Calculated properties

monoclinic lithium nickel titanium oxide Li2Ni2TiO5 [C2]
functional: r2SCAN+U
computed Eg: 2.68 eV

CaAg2HgCl6 [R-3]
functional: HSE
computed Eg: 3.12 eV

hexagonal lithium calcium antimonide LiCaSb [P63mc]
functional: GGA-PBEsol
net spin moment: 0.00 Bohr magnetons per atom

RaSnS2 [C2/m]
functional: r2SCAN+rVV10
E_f: -1.43 eV/atom

hexagonal SiC [P-6m2]
functional: r2SCAN+rVV10
density: 3.20 g/cm3
cohesive energy: 6.53 eV/atom
expt.: SiC (phase not stated): cohesive energy = 1227 kJ/mol (0 K); SiC (phase not stated, 6-layer polytype): density = 3.22 g/cm³ (ceramic, hot-pressed armor grade SiC-N, mixed 6H, 15R, 3C polytypes)

rhombohedral lithium thallium antimonide Li6TlSb [R-3m]
functional: r²SCAN
density: 4.28 g/cm3
cohesive energy: 2.23 eV/atom
total DOS at the Fermi energy: 0.264 per eV per atom

tetragonal lead thorium selenide PbThSe [P4/nmm]
functional: anisotropic Eliashberg theory in r2SCAN
superconducting transition temperature from anisotropic Eliashberg theory with the r2SCAN functional: 0.0 K

tetragonal potassium sodium magnesium phosphide KNaMgP [P4/nmm]
functional: r2SCAN+rVV10
density: 1.75 g/cm3
cohesive energy: 2.43 eV/atom
total DOS at the Fermi energy: 0.119 per eV per atom

tetragonal Sr2Hg intermetallic [P4/mmm]
functional: r²SCAN
average volume per atom: 39.0 Å3/atom

orthorhombic sodium barium osmium hydride NaBaOsH7 [C2221]
functional: r²SCAN
max. k_t²: 7.3 %
e33,max: 0.50 C/m2
hydrostatic piezoelectric strain constant: 0.0 pC/N

rhombohedral Na2SrZnBi2 intermetallic [R-3m]
functional: HSE
E_f: -0.51 eV/atom

tetragonal barium palladium hydride BaPdH2 [I4/mcm]
functional: GGA-PBEsol
density: 6.73 g/cm3
total DOS at the Fermi energy: 0.12 per eV per atom

NaUO3F [R3m]
functional: r2SCAN+rVV10
density: 7.22 g/cm3
energy relative to competing phases: 17 meV atom⁻¹
cohesive energy: 5.92 eV/atom

hexagonal calcium indium nitride CaIn2N2 [P63/mmc]
functional: r²SCAN
computed Eg: 0.84 eV

monoclinic In2ZnSe2S2 [C2]
functional: r²SCAN
m*e along the lightest axis: 0.16 m_0
heaviest principal electron mass: 0.22 m_0
DOS effective mass of electrons mde: 0.18 m_0
energy separation to the next conduction band at the CBM: 1.41 eV
smallest splitting between the lowest and next conduction bands near the conduction band minimum: 1.32 eV
smallest principal effective mass of holes: 0.21 m_0

orthorhombic NiLu2CO2 [Immm]
functional: r2SCAN+rVV10
highest magnetic moment on any atom: 0.63 μ_B
saturation magnetisation μ_0M_s: 0.00 T
energetic preference for ferromagnetism over the lowest-lying alternative ordering: -39 meV per magnetic atom

cubic Cd3In intermetallic [Pm-3m]
functional: r2SCAN+rVV10
maximum plasma frequency over all directions: 9.67 eV
plasma frequency anisotropy (ωp,max − ωp,min): 0.00 eV

half-Heusler LiAlSn [F-43m]
functional: r²SCAN
average volume per atom: 22.0 Å3/atom

trigonal Rb2Al2O7B2 [P312]
functional: r²SCAN
density: 3.10 g/cm3
energy relative to competing phases: -29 meV atom⁻¹
cohesive energy: 5.96 eV/atom

trigonal ordered Mg2.5Zn1.5Ta2O9 [P3], gap: G0W0
functional: the Bethe-Salpeter equation (on r2SCAN's bands, from G0W0's gap)
computed optical gap (first bright exciton, based on the G₀W₀ band gap): 5.54 eV

orthorhombic hafnium zirconium zinc nitride HfZrZnN [Cmcm]
functional: GGA-PBEsol
temperature coefficient of resistivity (TCR) due to electron-phonon scattering at 300 K: 0.38 % per K

orthorhombic PdCs2I2Br4 [Imm2]
functional: r2SCAN+rVV10
average volume per atom: 35.3 Å3/atom
expt.: PdCs2I2Br4 (I4/mmm): volume = 36.38 Å³/atom (diffraction)

hexagonal YPd2Ga3 intermetallic [P6/mmm]
functional: r²SCAN
net spin moment: 0.00 Bohr magnetons per atom

trigonal strontium magnesium zinc phosphide SrMgZn4P4 [P-3m1]
functional: HSE
computed Eg: 1.17 eV

ZrTa2Tc2Ru [Cmmm]
functional: r²SCAN
r2SCAN electron-phonon resistivity at 300 K in the lowest-resistivity direction: 4.70 μΩ·cm
resistivity anisotropy ρ_max/ρ_min (r2SCAN): 1.51
electrical resistivity due to phonon scattering at 77 K, calculated with Ziman's formula and the r2SCAN functional: 0.67 μΩ·cm
phonon-limited temperature coefficient of resistivity α (r2SCAN, 300 K): 0.375 % per K
Drude momentum relaxation time at T = 300 K calculated with r²SCAN: 35.9 fs
ħω_p (r²SCAN): 5.04 eV

Ti7C [R3m]
functional: PBEsol, harmonic
PBEsol frequency of the lowest zone-center optical mode (imaginary given as negative): 60 cm^-1
PBEsol wavenumber of the highest mode at q = 0 with no LO-TO correction: 672 cm^-1
PBEsol-calculated frequency of the lowest-lying cell-doubling phonon (negative for an unstable mode): 30 cm^-1
most negative phonon frequency (PBEsol, 0 if no imaginary modes): 0 cm^-1
ω_max (PBEsol phonons): 710 cm^-1
⟨ωph⟩ from PBEsol: 260 cm^-1

SrSc2Se4 [P2/m]
functional: r2SCAN+rVV10
average volume per atom: 26.8 Å3/atom

ScRhGeH [P4/nmm]
functional: linear response in PBEsol
electron-phonon coupling constant λ: 0.47

triclinic Hg7Sb2OF14 [P1]
functional: r²SCAN
average volume per atom: 19.7 Å3/atom

KAgO2 [Cmcm]
functional: r²SCAN
average volume per atom: 18.7 Å3/atom

monoclinic holmium chromium oxide Ho2CrO6 [C2/c], compare: mixture
functional: LDA against the same mixture
ΔE_LDA vs. competing-phase mixture: -28 meV atom⁻¹

CaY2C6 [C2/m]
functional: r2SCAN, from the optical spectrum
plasma frequency ωp of the free electrons: 4.77 eV